Calculated properties

With r2SCAN, we obtain for NaLaHf<sub>2</sub>O<sub>6</sub> [Imm2] a formation energy of -3.62 eV/atom.
With LDA, we obtain for ordered Mg<sub>0.875</sub>Zn<sub>0.125</sub>O [Cmmm] (-1.5% uniaxial strain along [100]) (remark: doubtful) a hole mass (harmonic mean over directions) of 1.775 m_e.
With LDA, we obtain for ordered Hf<sub>1.5</sub>Ti<sub>1.5</sub>C<sub>2</sub> [P3m1] (remark: doubtful: it includes the strain energy of another functional's geometry) a formation energy of -0.78 eV/atom.
With rev-vdW-DF2, we obtain for SnPb4SSe4 [I4mm] a density of 7.573 g/cm³, a mean distance to the nearest neighbour of 3.017 Å, a lattice constant a of 4.316 Å, a lattice constant c of 30.50 Å and a mean distance from the Sn site to its 2 nearest neighbours of 3.016 Å.
Calculations on Hf6TaNbC8 [C2/m] with r2SCAN yield a lattice constant a of 21.30 Å, a lattice constant b of 3.245 Å, a lattice constant c of 5.619 Å, a density of 12.37 g/cm³, a mean distance to the nearest neighbour of 2.282 Å and a β of the conventional cell of 95.05 °.
With LDA, we obtain for W<sub>2</sub>MoN<sub>3</sub> [Immm] a volume of 9.8 Å³/atom.
Calculations on wurtzite GaN [P63mc] (+1.6% biaxial strain in the (10-10) plane) with PET-OMAD-S+D3(BJ) (machine-learned potential) yield a lowest optical phonon at the zone centre (negative if imaginary) of 130.4 cm⁻¹.
With r2SCAN+rVV10, we obtain for TiMoTe4 [P-6m2] a density of states within about 0.2 eV of the Fermi level of 0.232 states/eV per atom.
With MACE-MPA-0 (machine-learned potential), we obtain for Pd3Zn3SnGe [Pm] a formation energy of -0.32 eV/atom.
When Ni3Fe (Pm-3m) is measured, the saturation moment per atom is 1.183 μB (magnetic induction). With PBEsol, we obtain for Ni3Fe [Pmmn] a net magnetic moment of 1.12 μB/atom.
Experiment gives SnSSe (alloy, P-3m1) a band gap of 1.59 eV (nanostructure, diffuse reflectance). Calculations on SnSSe [C2/m] (-1% uniaxial strain along [010]) with PBE0@PBE yield a calculated band gap of 1.98 eV.
With PBEsol, we obtain for YS [Fm-3m] (on the lattice of LaS) a density of states within about 0.2 eV of the Fermi level of 0.561 states/eV per atom and a mean Fermi velocity of 7.293 10⁵ m/s.
With PBE, we obtain for ordered Hf<sub>0.5</sub>Zr<sub>0.5</sub> [P-6m2] a density of states within about 0.2 eV of the Fermi level of 0.906 states/eV per atom and a mean Fermi velocity of 3.164 10⁵ m/s.
Calculations on CuAu-ordered Ga2AsSb [P-4m2] with LDA yield a volume of 24.9 Å³/atom.
Calculations on CaPbHf<sub>2</sub>O<sub>6</sub> [P4/mmm] with PBEsol yield a formation energy of -2.99 eV/atom.
Calculations on Ti7NiSi8 [Pm] (-1.2% biaxial strain in the (001) plane) with r2SCAN yield a longest distance from Ti to its first shell of neighbours of 2.894 Å and a strain normal to the (001) plane of 1.026 %.
Calculations on chalcopyrite MgSiN<sub>2</sub> [I-42d] (+0.75% biaxial strain in the (001) plane) with PBE yield a volume of 10.8 Å³/atom.
With PBE, we obtain for YGa<sub>3</sub>Te<sub>4</sub> [I422] a density of states within about 0.2 eV of the Fermi level of 0.351 states/eV per atom.
With r2SCAN+rVV10, we obtain for Pt3Zn3Ga2 [Pmm2] a density of states within about 0.2 eV of the Fermi level of 0.304 states/eV per atom.
When LiFePO4 (Pnma) is measured, the ordered moment is 3.93 μB (olivine, single crystal, for Fe, 10 K, single-crystal neutron diffraction). With PBE, we obtain for olivine LiFePO<sub>4</sub> (remark: not the ground state) a largest spin moment on one atom of 3.602 μB.
With LAK, we obtain for RuCo3 [P-6m2] (at 20 GPa) a density of states within about 0.4 eV of the Fermi level of 0.741 states/eV per atom and a largest spin moment on one atom of 1.813 μB.
With SevenNet-l3i5+D3(BJ) (machine-learned potential), we obtain for Ga<sub>4</sub>Te<sub>2</sub>SeS [P3m1] a bulk modulus of 27 GPa.
Calculations on α-cristobalite SiO2 [P43212] (-2% uniaxial strain along [110]) with PBEsol yield an energy relative to the unstrained cell of 0.815 meV/atom and a uniaxial stress, positive in tension of -1.030 GPa.
Calculations on RuPd [P4/mmm] with revTPSS yield a density of states within about 0.2 eV of the Fermi level of 1.505 states/eV per atom and a mean Fermi velocity of 3.859 10⁵ m/s.
Calculations on AlCl₃ [P321] with PBE yield a static dielectric constant of 19.6.
Calculations on RbBe<sub>2</sub>BO<sub>3</sub>F<sub>2</sub> [R32] (-3% uniaxial strain along [0001], other dimensions held) with LDA yield a mean electron effective mass of 0.54 m_e.
With MACE-MPA-0 (machine-learned potential), we obtain for LuGaSb [Imma] (remark: doubtful: it relaxed to a cell whose proportions differ from the given one's by over 8%) a bulk modulus of 45 GPa.
Calculations on InAlN2 [P3m1] (-3% uniaxial strain along [0001]) with PBEsol yield a lattice constant a of 3.335 Å, a lattice constant c of 5.285 Å, a density of 5.538 g/cm³, a mean distance to the nearest neighbour of 1.942 Å, a shortest distance from N to its first shell of neighbours of 1.848 Å and a longest distance from N to its first shell of neighbours of 2.152 Å.
With PBEsol, we obtain for ordered Si<sub>2.5</sub>Ge<sub>0.5</sub>C<sub>2</sub> [R3m] a lattice constant a of 3.051 Å, a lattice constant c of 44.46 Å, a density of 3.630 g/cm³, a mean distance to the nearest neighbour of 1.937 Å, a shortest distance from C to its first shell of neighbours of 1.867 Å and a longest distance from C to its first shell of neighbours of 1.912 Å.
Calculations on a two-dimensional (2D) nanosheet of Sb₂SSeTe with LDA (remark: doubtful) yield an ionization energy of 5.13 eV.
With PBE+D3(BJ), we obtain for Ca3La3Sn2 [Pmmm] (-4.5% biaxial strain in the (001) plane, other dimensions held) a calculated band gap of 0.00 eV.
Calculations on Ba<sub>2</sub>ZrTiO<sub>6</sub> [P4/mmm] (at 4 GPa) with r2SCAN yield a mean electron effective mass of 0.65 m_e.